First-principles data

compound	space group	case	method	remark	result	lab value
PdNiGeSi	Pm	+0.8% uniaxial strain along [100]	r²SCAN	-	density of states within about 0.2 eV of the Fermi level 0.292 states/eV per atom	-
rhombohedral Rb2Li2AsBr	R3m, rhombohedral	lattice parameters set to K2Li2AsBr values	HSEsol	-	computed band gap 0.73 eV	-
monoclinic Cd3In2SiO8	Cm, monoclinic	-	HSE06@PBE	-	computed band gap 1.56 eV	-
trigonal NbWSSe3	P3m1, trigonal	-	LAK	-	computed band gap 0.00 eV	-
orthorhombic TiNbGe4	F222, orthorhombic	5 GPa	LDA	-	density of states within about 0.2 eV of the Fermi level 0.324 states/eV per atom	-
low cristobalite (SiO2)	-	+2% axial strain along [110] at fixed cross-section	GGA-PBE	-	energy relative to the unstrained cell 0.856 meV/atom; uniaxial stress, positive in tension 1.169 GPa	-
hexagonal NbAl5	P6322, hexagonal	-	AM05	doubtful: the average over energy may be far from the value at the Fermi level itself, and can even change the other way	density of states within about 0.4 eV of the Fermi level 0.500 states/eV per atom	-
monoclinic Ga5AlP4As2	Cm, monoclinic	-	GFN1-xTB (tight binding)	-	volume 22.6 Å³ per atom	-
rhombohedral Ge5Si9	R3m, rhombohedral	-	Tersoff (force field)	without LO-TO splitting	highest zone-center phonon 514 cm⁻¹	-
orthorhombic VW4	Fmmm, orthorhombic	-	PET-OMAD-S (machine-learned potential)	-	volume 15.2 Å³ per atom	-
trigonal WSiC2	P3m1, trigonal	-	GGA-PBE	-	formation energy 0.27 eV per atom	-
trigonal AlBN2	P-3m1, trigonal	-	PBE+D3(BJ)	-	computed smallest direct gap 2.131 eV	-
rock-salt HfN	-	-	GGA-PBE	-	elastic constant C44 117.8 GPa; Poisson's ratio (Hill average) 0.257; longitudinal speed of sound in a polycrystal 5.962 km/s; transverse speed of sound in a polycrystal 3.410 km/s; elastic Debye temperature 495.9 K	C44 = 150 GPa (295 K, neutron scattering), Poisson's ratio = 0.25 (cubic), Debye temperature = 291 K (NaCl type, 298 K, diffraction, X-ray Debye-Waller factors)
Cs3LuBr6	Fm-3m	-	GGA-PBE	-	computed smallest direct gap 4.105 eV	-
trigonal VZrS2Se2	P-3m1, trigonal	-	PBE+D3(BJ)	-	density of states within about 0.2 eV of the Fermi level 0.422 states/eV per atom; spin polarisation near the Fermi level 63.20 %; largest spin moment on one atom 1.192 μB	-
orthorhombic Ag4Bi	Ccce, orthorhombic	-	GGA-PBEsol	-	volume 20.7 Å³ per atom	-
tetragonal Ba2GaTaO6	P4/mmm, tetragonal	under biaxial strain of +2.4% in the (100) plane	GGA-PBEsol	-	lattice constant c 8.347 Å; density 7.617 g/cm³; mean distance to the nearest neighbour 2.142 Å; shortest distance from Ga to its first shell of neighbours 1.977 Å; strain normal to the (100) plane -1.365 %	-
tetragonal PbSnTe2	P4/mmm, tetragonal	-	GGA-PBE	-	volume 34.0 Å³ per atom	-
Ca3ZnO4	Imm2	-	MACE-MPA-0 (machine-learned potential)	-	formation energy -2.60 eV per atom	-
trigonal GaBiO4	P3121, trigonal	-	GGA-PBE	-	electron effective mass 0.40 electron masses	-
GeSe	Cmcm	-	LDA	doubtful	computed smallest direct gap 0.606 eV	GeSe (Pnma): smallest direct gap = 1.15 eV (single crystal, room-temperature absorption)
MnFeNi2	Pmmm	-2% biaxial strain in the (001) plane	GGA-PBEsol	-	longest distance from Mn to its first shell of neighbours 2.514 Å; strain normal to the (001) plane 1.363 %	-
hexagonal CuBi	P63/mmc, hexagonal	-	GGA-PBEsol	-	lowest optical phonon at the zone centre (negative if imaginary) 63.13 cm⁻¹	-
cubic CdIn2Se4	Fd-3m, cubic	lattice parameters set to CdIn2S4 values	GGA-PBE	-	hole mass (harmonic mean over directions) 0.677 m_e	-
monoclinic Mn4FeNiB4	C2/m, monoclinic	-	SevenNet-l3i5 (machine-learned potential)	-	lowest optical phonon at the zone centre (negative if imaginary) 116.8 cm⁻¹	-
trigonal B2AlP2As	P3m1, trigonal	+2.4% axial strain along [0001] at fixed cross-section	TPSS	-	computed smallest direct gap 1.714 eV	-
orthorhombic Ta3WN4	Imm2, orthorhombic	under biaxial strain of -2% in the (010) plane	GGA-PBEsol	-	volume 10.2 Å³ per atom	-
Lu2ErFe	Pnma	-	GGA-PBE	-	formation energy -0.06 eV per atom	-
monoclinic K4NiCr2O6	C2/m, monoclinic	-	r²SCAN	-	magnetic moment 0.00 μB per atom	-
monoclinic Mg2CdZnO4	Pm, monoclinic	under biaxial strain of -0.8% in the (001) plane	GGA-PBEsol	-	energy relative to the unstrained cell 0.860 meV/atom; mean in-plane stress, positive in tension -1.208 GPa	-
Al2PAs	R3m	-	GGA-PBEsol	-	volume 21.7 Å³ per atom	-
trigonal Ge2Ga2Te5	P-3m1, trigonal	-	LDA	-	volume 25.3 Å³ per atom	-